Calculations on BaCdAu$_{2}$Ag (F222) with HISS yield a calculated band gap of 0.0 eV.
Calculations on Nb$_{2}$IrPt$_{5}$ (I4/mmm) (uniaxial strain ∥ [100]: -2%) with r2SCAN (remark: without LO-TO splitting) yield a highest zone-center phonon of 184 cm-1.
With PBEsol, we obtain for SnHfSi2O8 (Cmm2) a lowest optical phonon at the zone centre (negative if imaginary) of 78.14 cm⁻¹, a mean electronic relative permittivity of 4.260, a mean lattice thermal conductivity at 300 K of 8.100 W/(m K), a mean lattice thermal conductivity at 300 K with a single isotope of each element of 8.156 W/(m K) and a long-wavelength refractive index (mean over directions) of 2.064.
With TASK, we obtain for CaIrSn (P4/nmm) (under biaxial strain of -1.5% in the (001) plane) a density of states within about 0.2 eV of the Fermi level of 0.442 states/eV per atom.
When unstrained SiS2 (I-42d) is measured, the volume is 21.34 Å³/atom (diffraction). Calculations on CdI2-type silicon(IV) sulfide (under biaxial strain of +3% in the (0001) plane) with BEEF-vdW yield a volume of 21 Å³/atom.
With OFR2, we obtain for Hf3Sb (Pm-3n) a formation energy of -0.3 eV/atom.
With HSE06, we obtain for SrLaAgIn (F$\bar{4}$3m) a volume of 31 Å³/atom.
With SOGGA, we obtain for Ir6Ge2Si (P-6) a density of states within about 0.2 eV of the Fermi level of 0.961 states/eV per atom.